Computed values

r2SCAN gives SiO$_2$ [No. 180] (remark: without LO-TO splitting) a highest Γ-point phonon frequency of 1206 1/cm. When SiO2 (rutile (stishovite), P42/mnm) is measured, the highest zone-centre phonon is 967 cm⁻¹ (Raman scattering).
PBE+D3(BJ) predicts that NaInBr4 [P3m1] (on the lattice of AgInBr4) (remark: doubtful: the gap is so narrow that the bands may be crossed or inverted) has a calculated minimum direct band gap of 0.082 eV.
PBEsol+D3(BJ) gives ordered In$_{0.5}$Ga$_{0.5}$ [No. 39] (+1.2% uniaxial deformation along [001]) a density of states within about 0.2 eV of the Fermi energy of 0.223 states/eV per atom.
PBEsol predicts that a 2D sheet of ZrPI (biaxial strain ε$_∥$ = +3%) has an average nearest-neighbor distance of 2.709 Å, a separation of the outermost nuclei along the surface normal of 3.134 Å, a min. P–1NN distance of 2.538 Å and a distance from phosphorus to the furthest atom in its first coordination sphere of 2.538 Å.